Calculations on beta-CoGa with r²SCAN yield an energy of formation of -0.19 eV/atom. Experiment gives CoGa (Pm-3m) a formation enthalpy of -71 kJ/mol, or -0.37 eV/atom (B2).
With r2SCAN+U, we obtain for murdochite-type Mg6MnO8 an energy of formation of -2.85 eV/atom.
With r²SCAN, we obtain for Hf6Zn7 [R-3m] an energy of formation of -0.26 eV/atom.
With r²SCAN, we obtain for CsCl-type RuTi an energy of formation of -0.83 eV/atom. As measured, it has a formation enthalpy of -154 kJ/mol (calorimetry).
With r²SCAN, we obtain for Ta4Ti [R-3m] an energy of formation of 0.04 eV/atom.
Calculations on K4Sr(CN2)3 [Im-3m] with r2SCAN+rVV10 yield an energy of formation of -0.74 eV/atom.
With r2SCAN+U, we obtain for Cr2LiMo3O12 [P-1] an energy of formation of -2.08 eV/atom.
With HSE06, we obtain for AgBa2F2InP2 [P-4m2] an energy of formation of -1.91 eV/atom.
Calculations on HgP2Sr2 [I4/mmm] with r²SCAN yield an energy of formation of -0.98 eV/atom.
With r2SCAN+rVV10, we obtain for B2BaSe4 [Cccm] an energy of formation of -0.85 eV/atom.
Calculations on AgGdTe2 [P-42_1m] with HSE06 yield an energy of formation of -1.10 eV/atom.
With r²SCAN, we obtain for O4PdSm2 [P2_1/c] an energy of formation of -2.85 eV/atom.